First-principles data

beta-quartz SiO2 | LDA (remark: doubtful: it includes the strain energy of another functional's geometry) | total energy with respect to the P212121 structure 1.32 meV per atom
HgTe (F-43m), +2.4% uniaxial strain along [001], other dimensions held | PBE0 | calculated band gap 0.0 eV; vs measured: unstrained HgTe (zincblende, F-43m): band gap 0.0 eV (298 K, zero-gap, direct)
TiMoTe4 (P-6m2), +2.4% biaxial strain in the (0001) plane, other dimensions held | r2SCAN+SOC | calculated band gap 0.0 eV
Mo4Al2CN (P-3m1) | SevenNet-l3i5 (machine-learned potential) | formation enthalpy -0.3 eV per atom
trigonal Ge4SiC3 (P3m1), at 1.5 GPa | GFN1-xTB (tight binding) | V/N 15 Å³ per atom
hexagonal SrAu2 (P6/mmm), -1.5% biaxial strain in the (0001) plane | PET-OMAD-S (machine-learned potential) (remark: without LO-TO splitting) | highest phonon wavenumber at q = 0 (without LO–TO splitting) 144 cm-1
monoclinic ordered Ge0.125Si0.875 (C2/m), +1.5% biaxial strain in the (010) plane, other dimensions held | r2SCAN (remark: doubtful) | strain-induced change in total energy 6.526 meV per atom
SnSi4Ge11 (Pm) | GFN1-xTB (tight binding) | calculated band gap 0.0 eV
Nb2SnMoS8, 2D form, +3.2% uniaxial strain along a shortest lattice vector | RPBE | work function φ 5.8 eV
trigonal Bi2SbTe3 (P-3m1) | PET-OMat-S (machine-learned potential) (remark: doubtful: it relaxed to a cell whose proportions differ from the given one's by over 8%) | V/N 32 Å³ per atom
orthorhombic Ag3CuIn4 (Pmm2) | r2SCAN | longest center-to-vertex distance in the In coordination polyhedron 3.412 Å
tetragonal Ba2PbSn3O9 (P4/mmm), +2% uniaxial strain along [100] | r2SCAN | calculated Eg^dir 2.264 eV
monoclinic In5GaN6 (Cm) | SevenNet-l3i5 (machine-learned potential) (remark: without LO-TO splitting) | highest phonon wavenumber at q = 0 (without LO–TO splitting) 576 cm-1
MoZrS4, 2D form, on the lattice of HfZrS4 | PBE | work function φ 5.8 eV
orthorhombic ZnInAlO4 (Imma), -4.5% uniaxial strain along [010], other dimensions held | PBEsol+D3(BJ) | electron effective mass 0.27 m0
cubic CsBiO3 (Pm-3m), -2.4% uniaxial strain along [001] | PBEsol | strain-induced change in total energy 5.980 meV per atom | uniaxial stress σ (positive in tension) -4.929 GPa
orthorhombic VTiO4 (Cmmm), on the lattice of GeTiO4 | HSE06 | largest on-site spin moment 0.791 μB
Cu | optB88-vdW | electronic DOS in a window of about ±0.2 eV centered on the Fermi energy 0.296 states/eV per atom | mean Fermi velocity ⟨vF⟩ 11.18 10⁵ m/s | isotropic shear modulus μ (Hill approximation) 47.66 GPa | Hill-averaged Young's modulus 128.4 GPa | C11 174.1 GPa | C12 123.3 GPa; vs measured: shear modulus 44 GPa (approximate), Young's modulus 130 GPa (fcc, 298 K), C11 169.1 GPa (295 K, reviewed average of published adiabatic measurements), C12 122 GPa (fcc)
VSe2, 2D form, on the lattice of VS2 | PBEsol | work function φ 5.0 eV
orthorhombic Mg3Hf2O7 (Cmc21), +4.5% biaxial strain in the (001) plane, other dimensions held | PBEsol | directionally averaged hole effective mass (harmonic mean) 0.895 m0 | strain-induced change in total energy 44.33 meV per atom | mean biaxial stress (tension positive) 13.60 GPa
monoclinic Nb6C5, -1.2% uniaxial strain along [100] | PBE | V/N 12 Å³ per atom; vs measured: unstrained Nb6C5 (C2/m): volume 12.00 Å³/atom (diffraction)
orthorhombic MgGeN2 (Pna21), +1% uniaxial strain along [010] | PBE | electron effective mass 0.25 m0
Mn2Co3O8 (Cmce) | PBE+U | total magnetic moment per atom 0.5 μB per atom
rhombohedral PtCo3SnS2 (R-3m) | MACE-MPA-0 (machine-learned potential) | formation enthalpy -0.1 eV per atom